| Crystal | Symmetry | Case | Theory | Result | experiment |
|---|---|---|---|---|---|
| orthorhombic Mg₈AgZn₂ | Immm, no. 71 | - | r²SCAN | L* value 92; CIE a* 0.00; colour coordinate b* -1; chroma (C*ab) 1 | - |
| tetragonal Cr₃NiPt₁₂ | P4/mmm, no. 123 | - | r²SCAN | density of states at the Fermi energy including spin-orbit interaction 1.19 per eV per atom; cohesive energy with SOC 5.06 eV atom⁻¹ | - |
| orthorhombic La₃NiRh₂InSn₂ | Amm2, no. 38 | - | r²SCAN | nickel electric field gradient (Vzz) -1.97 ×10²¹ V/m²; Ni quadrupolar asymmetry parameter ηQ 0.63; magnitude of e²qQ/h at the Ni site 7.71 MHz; highest pure quadrupole resonance frequency of nickel 4.10 MHz; rhodium electric field gradient (Vzz) 14.6 ×10²¹ V/m²; Rh quadrupolar asymmetry parameter ηQ 0.24 | - |
| monoclinic Ti₄CoNiP₂ | Pm, no. 6 | - | r²SCAN | small-sphere absorption in water over the 400–700 nm range 12 μm²/μm³; small-sphere absorption in water over the 700–1350 nm range 5.4 μm²/μm³ | - |
| tetragonal LaRhSn₅ | P4/mmm, no. 123 | - | r²SCAN | lanthanum electric field gradient (Vzz) 3.26 ×10²¹ V/m²; La quadrupolar asymmetry parameter ηQ 0.00; magnitude of e²qQ/h at the La site 16.2 MHz; highest pure quadrupole resonance frequency of lanthanum 3.48 MHz | - |
| monoclinic Sc₆PSe₂S₃ | C2/m, no. 12 | - | r²SCAN | interband imaginary permittivity ε″ at 3 eV 2.5; interband imaginary permittivity ε″ at 5 eV 7.1 | - |
| tetragonal YCu₂Zn₂ | I4/mmm, no. 139 | - | r²SCAN | volume per atom 16.6 Å³ per atom | - |
| monoclinic Mg(H₂PO₄)₂·2H₂O | P2₁/c, no. 14 | - | r2SCAN+rVV10 | electron effective mass m* 0.50 mₑ | - |
| monoclinic C₄H₆Cl₂CuN₂O₂ | Pc, no. 7 | - | r2SCAN+rVV10 | first-order pressure coefficient of the electronic gap -16.4 meV/GPa; theoretical volumetric deformation potential of the energy gap 0.30 eV; theoretical hydrostatic deformation potential of the lowest direct gap (dE/d ln V) 1.90 eV; normalized volume derivative of the magnetic moment, (V/M)(dM/dV) 0.06; inverse volume compressibility 18.2 GPa | - |
| monoclinic ordered TiGe₀.₇₅Si₀.₂₅ | P2₁/m, no. 11 | - | HSE06 | theoretical band gap 0.00 eV | - |
| hexagonal Tl₃NbF₈ | P6₃mc, no. 186 | - | r²SCAN | dNN(Nb–F) 1.95 Å; dNN(Tl–F) 2.76 Å | - |
| RbEr(SeO3)Cl2 | P21/c | - | r2SCAN shifted to the HSE06 gap | refractive index n (λ → ∞) 1.66; high-frequency dielectric constant ε∞ 2.75; refractive index at a wavelength of 589 nm 1.68; optical birefringence (λ → ∞) 0.050; birefringence Δn at 589 nm 0.053; νd 45 | - |
| triclinic C₄H₆CdClN₂O₄P | P1̄, no. 2 | - | r2SCAN+rVV10 shifted to the HSE06 gap | refractive index at 589 nm at 53° to the c axis 1.65; 589 nm refractive index along an indicatrix axis inclined at 54° to b 1.82; refractive index at 589 nm at 37° to the c axis 1.91 | - |
| KNiPuF6 | P312 | - | HSE06 | theoretical band gap 3.83 eV | - |
| tetragonal Mn₃Pd₁₂Sb | P4/mmm, no. 123 | - | r²SCAN | average Bader charge of Mn 0.97 e; average Bader charge of Pd -0.30 e; average Bader charge of Sb 0.69 e | - |
| GdScO3 | Imma | - | r²SCAN | E_hull 54 meV/atom; crystal binding energy relative to isolated atoms 7.06 eV atom⁻¹; crystal density 6.55 g/cm³ | GdScO3 (perovskite, Pnma): density 6.638 g/cm³ (from unit-cell volume) |
| rhombohedral In | R3̄m, no. 166 | - | r²SCAN | ħω_p (intraband, unscreened) 9.87 eV; smallest principal Drude plasma energy ħω_p 9.67 eV; lowest volume plasmon energy Ep 11.10 eV; −ε1/ε2 at 633 nm 3.5; solar absorptance of an opaque sample 8 %; light transmittance τv of a 10 nm layer 15 % | In (I4/mmm): plasma energy 10.9 eV (unrestricted Drude plus two-Lorentz fit) |
| orthorhombic C₂₂H₁₄Br₂N₂ | Pnc2, no. 30 | - | HSE06 | theoretical band gap 4.12 eV | - |
| triclinic RbLiN₂H₄S₂O₆ | P1̄, no. 2 | - | r2SCAN shifted to the HSE06 gap | refractive index n (λ → ∞) 1.54; high-frequency dielectric constant ε∞ 2.37; refractive index at a wavelength of 589 nm 1.55; optical birefringence (λ → ∞) 0.022; birefringence Δn at 589 nm 0.022; νd 80 | - |
| Cm2Sn2O7 | Fd-3m | - | r²SCAN | volume per atom 13.5 Å³ per atom | - |
| apatite-type Ba₅V₃O₁₂Cl | - | - | r²SCAN | B/G ratio 2.08; longitudinal wave speed cL 4.62 km/s; shear wave velocity 2.50 km/s; mean acoustic wave velocity 2.79 km/s; Debye temperature 318 K; theoretical minimum κL 0.78 W/(m K) | - |
| ZrNiSb | Pnma | 121Sb Mössbauer spectrum | r²SCAN | Sb Mössbauer shift δ (w.r.t. InSb) 2.93 mm/s; quadrupolar coupling constant at the Sb nucleus -4.06 mm/s; antimony electric field gradient (Vzz) 9.26 ×10²¹ V/m²; Sb quadrupolar asymmetry parameter ηQ 0.13 | - |
| VMnRhIr | Pmmm | - | r²SCAN | volume per atom 13.6 Å³ per atom | - |
| trigonal YScTeO₆ | P3̄1c, no. 163 | - | r²SCAN | in-plane (ab) hole effective mass 6.5 mₑ; c-axis hole mass mh,c 4.8 mₑ | - |
| monoclinic Hg₂NiF₈ | C2/m, no. 12 | - | HSE06 | theoretical band gap 2.39 eV | - |
| triclinic C₇H₆S₅ | P1̄, no. 2 | - | r2SCAN+rVV10 | average Bader charge of C -0.24 e; average Bader charge of H 0.04 e; average Bader charge of S 0.29 e | - |
| TeSe | I4/m | - | r2SCAN+rVV10 | R(450 nm) 62 %; R(550 nm) 58 %; R(633 nm) 58 %; R(650 nm) 58 % | - |
| Cu2Sb-type MnAlGe | P4/nmm, no. 129 | - | r²SCAN | electronic density of states at the Fermi level N(EF) 0.31 per eV per atom | - |
| tetragonal YGa₅Al | P4/mmm, no. 123 | - | r²SCAN | average Bader charge of Y 1.45 e; average Bader charge of Ga -0.49 e; average Bader charge of Al 1.00 e | - |
| AlOCl | Pca21 | - | r2SCAN+rVV10 | electron occupation of the 3p subshell per aluminum atom 0.7; mean energy of the filled aluminum 3p states measured from the valence band edge -3.98 eV; electron occupation of the 2p subshell per oxygen atom 5.2; mean energy of the filled oxygen 2p states measured from the valence band edge -4.45 eV; electron occupation of the 3p subshell per chlorine atom 5.4; mean energy of the filled chlorine 3p states measured from the valence band edge -1.27 eV | - |
| rhombohedral La₂NiRuO₆ | R3̄, no. 148 | - | r2SCAN+U | magnitude of e²qQ/h at the Ni site 0.893 MHz; highest pure quadrupole resonance frequency of nickel 0.450 MHz; ruthenium electric field gradient (Vzz) -17.4 ×10²¹ V/m²; Ru quadrupolar asymmetry parameter ηQ 0.01; magnitude of e²qQ/h at the Ru site 194 MHz; highest pure quadrupole resonance frequency of ruthenium 58.2 MHz | - |
| TlInSn2Br6 | R3 | - | r2SCAN+rVV10 | E(VB) − E(VB−1) 0.21 eV | - |